With rSCAN, we obtain for the Mo_W^0 defect (site 1 of 2) in NbW2MoSe8 [Pmm2] (24 atoms per supercell) (remark: doubtful) an electronic density of states near the Fermi level (within about 0.4 eV) of 0.258 states/eV per atom.
Calculations on a neutral Ga-on-Sb antisite (next to 2 Al and 2 Ga) in Ga7AlP6Sb2 [Pm] (32-atom cell) with PBEsol (remark: doubtful: the moment doesn't fit the electron count, so bands are partly filled on this k-mesh) yield a calculated energy gap between occupied and unoccupied states of 0.000 eV.
With LDA, we obtain for a (11-20) slab of InAlAsSb [R3m] (3.9 Å thick film) an IP of 5.0 eV.
Calculations on the Se_S defect (site 3 of 3) in WReS3Te [P2_1/m] (1 out of 12) with rVV10 yield an electronic density of states near the Fermi level (within about 0.4 eV) of 0.406 states/eV per atom.
With PBE, we obtain for ScNbInC [P6_3mc] a lattice parameter a of 3.249 Å, a cell length c of 14.86 Å, a mass per unit volume of 6.472 g/cm³, a mean nearest-neighbour distance of 2.435 Å and a shortest interatomic contact of 2.189 Å.
With WC, we obtain for the (110) surface of CoCuAl [F-43m] (7.7 Å film) an electronic density of states near the Fermi level (within about 0.2 eV) of 0.819 states/eV per atom, a spin polarisation of the electronic states near the Fermi level of -66.60 % and a largest on-site spin moment of 1.634 μ_B.
Calculations on rock-salt ZrN [Fm-3m] with PBE yield an electronic density of states near the Fermi level (within about 0.2 eV) of 0.328 states/eV per atom and a ⟨vF⟩ of 10.30 10⁵ m/s.
Calculations on a (0001) slab of MoPb2 [P6_222] (15.1 Å thick film) with MACE-MPA-0 (machine-learned potential) yield an E_surf of 0.4 J m-2.
With PBE, we obtain for GeSi2C2Sn [P3m1] (remark: without LO-TO splitting) a maximum zone-center phonon frequency (no LO-TO splitting) of 758 1/cm.
Calculations on CoP [Pnma] with vdW-DF2 yield an atomic volume of 13 Å^3/atom. Measurements on it find a volume of 11.66 Å³/atom (diffraction).
With PBE, we obtain for Sb substituting for Ge in Mg2GeSiO6 [R3] (1 in 4) a lattice parameter a of 4.969 Å, a cell length c of 13.76 Å, a mean distance between the dopant and its 6 nearest neighbours of 2.116 Å and a relative change in volume per atom of 2.698 %.
With PBEsol, we obtain for the (10-11) surface of Ta2NbC3 [P-62m] (7.5 Å film) a work function φ of 4.9 eV.
With PBEsol, we obtain for MnFeNi4Pt2 [I4/mmm] an atomic volume of 12 Å^3/atom.
Calculations on HfZrO4 [P21/m] with r²SCAN+rVV10 yield a calculated largest energy gap near the Fermi level of 4.808 eV and a calculated energy gap between occupied and unoccupied states of 4.808 eV.
Calculations on a (010) slab of Tl3AsSe2S [Cm] (4.8 Å thick film) with PBEsol yield an EA of 2.8 eV.
With MS2, we obtain for a (100) slab of stishovite (SiO2) (10.5 Å thick film) (remark: doubtful: it includes the strain energy of another functional's geometry) an E_surf of 1.3 J m-2. In the lab, SiO2 (phase not stated) shows a mean surface energy of 0.307 J/m² (silica).
Calculations on the F_O defect in rutile IrO2 (1 out of 16) with PBE yield a substitutional energy of 0.3 eV.
Calculations on Li2GaAlO4 [C2/m] with r2SCAN (remark: doubtful: it includes the strain energy of another functional's geometry) yield an E_form of -2.6 eV atom⁻¹.
With PBE, we obtain for a (0001) slab of β-Ge3N4 [P6_3/m] (7.7 Å thick film) an IP of 5.9 eV.
Calculations on a (11-20) slab of wurtzite ZnTe (8.5 Å thick film) with LDA yield a calculated smallest direct gap of 2.125 eV. As measured, ZnTe (P63mc) has an optical gap of 3.13 eV (nanostructure, 1.5 nm, (11-20) face, UV-Vis absorption).
Calculations on Li substituting for Pt in MgPtO2 [R-3m] (1 in 7) with PBE yield a substitutional energy of -0.6 eV.
With PBEsol, we obtain for a (110) slab of Cu4OSe [P-43m] (9.9 Å thick film) a work function φ of 5.1 eV.
With PBE, we obtain for Cu substituting for Cd (next to 4 S) in HgCd2S2Se [P3m1] (1 in 8) (remark: doubtful: the moment doesn't fit the electron count, so bands are partly filled on this k-mesh) a total spin moment per cell of 0.552 μ_B and a largest on-site spin moment of 0.189 μ_B.
Calculations on the Sn_Ga defect in YGa2 [P6/mmm] (x_Sn = 25%) with LDA (VWN) yield an electronic density of states near the Fermi level (within about 0.4 eV) of 0.361 states/eV per atom.